{"formula": "CoCuAl2", "sg": "P4/mmm, No. 123", "xc": "SevenNet-l3i5 (machine-learned potential)", "remark": "doubtful: it relaxed to a cell whose proportions differ from the given one's by over 8%; without LO-TO splitting", "highest zone-center phonon frequency [cm⁻¹]": 320}
{"formula": "Ta3NbIr4", "sg": "I4/mmm", "xc": "SevenNet-l3i5 (machine-learned potential)", "shear modulus (Hill average) [GPa]": 60.90, "Young's modulus (Hill average) [GPa]": 170.1, "elastic constant C11 [GPa]": 336.2, "elastic constant C12 [GPa]": 238.1, "elastic constant C13 [GPa]": 245.1, "elastic constant C33 [GPa]": 341.6}
{"formula": "chalcopyrite CuInS2", "sg": "I-42d", "observed": "volume = 21.20 Å³/atom (diffraction)", "xc": "PET-OMat-S (machine-learned potential)", "volume [Å³ per atom]": 21.7}
{"formula": "cubic STO", "xc": "PBE", "remark": "doubtful", "hole mass (harmonic mean over directions) [m_e]": 1.182}
{"formula": "TaNbVN3", "sg": "Pm, No. 6", "case": "(100) in-plane biaxial strain of -2.4%", "xc": "r²SCAN", "volume [Å³ per atom]": 9.8}
{"formula": "Ir3MnN", "sg": "Pm-3m", "case": "on the lattice of Ir3CdN", "xc": "MS2", "net magnetic moment [μB per atom]": 0.97}
{"formula": "Gd2CuGe2O8", "sg": "Cm", "xc": "PBE+U", "net magnetic moment [μB per atom]": 0.00}
{"formula": "PdPtNi6", "sg": "P4/mmm", "xc": "PET-OMat-S (machine-learned potential)", "shear modulus (Hill average) [GPa]": 84.52, "Young's modulus (Hill average) [GPa]": 221.8, "elastic constant C11 [GPa]": 270.2, "elastic constant C12 [GPa]": 159.6, "elastic constant C13 [GPa]": 160.4, "elastic constant C33 [GPa]": 267.9}
{"formula": "rhombohedral antimony triiodide", "sg": "R-3, No. 148", "case": "under 8 GPa pressure", "observed": "SbI3 (R-3) at ambient pressure: band gap = 2.3 eV", "xc": "HSE06@PBE", "theoretical smallest direct gap [eV]": 2.213}
{"formula": "PtCo2Si6", "sg": "Immm, No. 71", "xc": "WC", "density of states within about 0.2 eV of the Fermi level [states/eV per atom]": 0.300}
{"formula": "SnSi3", "sg": "R3m", "xc": "HSE06", "theoretical smallest direct gap [eV]": 0.873}
{"formula": "Ti3V3Al2C4", "sg": "P-3m1, No. 164", "xc": "PBEsol", "density [g/cm³]": 4.800, "mean distance to the nearest neighbour [Å]": 2.155, "lattice constant a [Å]": 2.971, "lattice constant c [Å]": 18.03, "mean distance from the V site to its first shell of neighbours [Å]": 2.043}